According to GGA-PBEsol, Ca3SSe2 (Immm) (remark: without LO-TO splitting) has a highest phonon wavenumber at q = 0 (without LO–TO splitting) of 229 cm^-1. At the HISS level, NbNiCuAl (P-6m2) shows a density of electronic states g(E) within roughly 0.2 eV on either side of the Fermi level of 0.286 states/eV per atom. At the PET-MAD-S 1.6+D3(BJ) (machine-learned potential) level, ordered AlP0.5Sb0.5 (R3m) (at p = 3 GPa) shows an average lattice thermal conductivity at 300 K of 33.38 W/(m K), an in-plane (⊥ c) lattice thermal conductivity at 300 K of 35.62 W/(m K), a lattice thermal conductivity in the c direction at 300 K of 28.90 W/(m K) and a direction-averaged lattice contribution to the thermal conductivity at 300 K with every element isotopically pure of 33.89 W/(m K). According to PET-OMat-S+D3(BJ) (machine-learned potential), CH4 (I-43m) (at 2 GPa) (remark: without LO-TO splitting) has a highest phonon wavenumber at q = 0 (without LO–TO splitting) of 3116 cm^-1. At the r²SCAN+SOC level, Mg2ZnCd3S2Se4 (P1) (remark: doubtful: it includes the strain energy of another functional's geometry) shows a formation enthalpy of -1.0 eV atom⁻¹. At the r²SCAN+D3(BJ)-ATM level, Na7BiO6 (R3) (remark: without LO-TO splitting) shows a highest phonon wavenumber at q = 0 (without LO–TO splitting) of 551 cm^-1. According to r²SCAN, stannite Cu2CdGeSe4 (I-42m) (remark: without LO-TO splitting) has a highest phonon wavenumber at q = 0 (without LO–TO splitting) of 264 cm^-1. In experiments on Cu2CdGeSe4 (Pmn21), the highest zone-centre phonon is 277 cm⁻¹ (powder, 295 K, micro-Raman). At the GGA-PBEsol level, laurite (RuS2) (at p = 6 GPa) shows a mean atomic volume of 14 Å3/atom. As measured, RuS2 (Pa-3) at ambient pressure has a volume of 14.72 Å³/atom (diffraction). At the rVV10 level, PdTaNbS4Se2 (Cm) shows a formation enthalpy of -0.9 eV atom⁻¹. According to r²SCAN, ordered Sn0.2Si0.8 (C2/m) has a mean distance between the tin site and the 4 closest atoms of 2.577 Å. According to GGA-PBEsol, LaCu2Sn3 (P6/mmm) has a lowest optical phonon frequency at Γ (imaginary shown as negative) of -32.02 cm^-1. At the PET-OMat-S (machine-learned potential) level, Co4Ti3Al (Im-3m) shows a mean atomic volume of 13 Å3/atom.